[MACE-MPA-0 (machine-learned potential)] ordered AlTe0.5S0.5 in P4/mmm, #123: bulk elastic modulus = 49 GPa
[HSE06 hybrid DFT] ZrPdSb in Pnma: V/N = 19.5 Å³ per atom; vs expt.: volume 19.17 Å³/atom (diffraction)
[rVV10] Al3GaGe4Se4 in R-3m: theoretical band gap = 0.22 eV
[DFT (PBEsol)] LaLuV2O8 in I-4m2, #119: electron band mass = 1.16 m_e